CuInPd2 (No. 187), using the Ag2CuIn cell parameters; r2SCAN; mean Fermi velocity ⟨vF⟩ 6.568 10⁵ m/s; ħω_p (directional average) 5.700 eV; in-plane Drude plasma frequency 5.627 eV; ωp ∥ c 5.844 eV; ⟨ρλ⟩ (orientational average) 11.29 10⁻¹⁶ Ω m²; ρλ figure of merit for basal-plane transport 10.87 10⁻¹⁶ Ω m²
B2 TiOs (Pm-3m); LDA (remark: doubtful); mean Fermi velocity ⟨vF⟩ 7.067 10⁵ m/s
cubic O3Re; rev-vdW-DF2; mean Fermi velocity ⟨vF⟩ 8.357 10⁵ m/s; ħω_p (directional average) 5.604 eV; ⟨ρλ⟩ (orientational average) 13.31 10⁻¹⁶ Ω m²; vs experiment: plasma energy 5.5 eV
L12 Pd3Ti; PBEsol; mean Fermi velocity ⟨vF⟩ 2.515 10⁵ m/s; GH 102.3 GPa; modulus of elasticity (Hill average) 263.9 GPa; c11 307.3 GPa; c12 159.2 GPa; c44 127.1 GPa
hcp Hf (No. 194); PBEsol (remark: doubtful); mean Fermi velocity ⟨vF⟩ 3.534 10⁵ m/s
Al3Rh (No. 187); LDA (remark: doubtful); mean Fermi velocity ⟨vF⟩ 5.576 10⁵ m/s
AuCuPd2 (No. 156), using the Pd2CuIn cell parameters; r2SCAN; mean Fermi velocity ⟨vF⟩ 3.894 10⁵ m/s; ħω_p (directional average) 4.877 eV; in-plane Drude plasma frequency 5.008 eV; ωp ∥ c 4.605 eV; ⟨ρλ⟩ (orientational average) 11.19 10⁻¹⁶ Ω m²; ρλ figure of merit for basal-plane transport 9.752 10⁻¹⁶ Ω m²
breithauptite (NiSb) (No. 194), external pressure of 15 GPa; LDA (remark: doubtful); mean Fermi velocity ⟨vF⟩ 6.837 10⁵ m/s
Ba (No. 229), external pressure of 3 GPa; r2SCAN; mean Fermi velocity ⟨vF⟩ 4.853 10⁵ m/s; ħω_p (directional average) 3.900 eV; ⟨ρλ⟩ (orientational average) 17.17 10⁻¹⁶ Ω m²
CNb (No. 194); WC (remark: doubtful); mean Fermi velocity ⟨vF⟩ 4.271 10⁵ m/s
AlMoNbTi (No. 216); revPBE; mean Fermi velocity ⟨vF⟩ 2.274 10⁵ m/s
VSi3 (I4/mmm); LDA (remark: doubtful); mean Fermi velocity ⟨vF⟩ 3.239 10⁵ m/s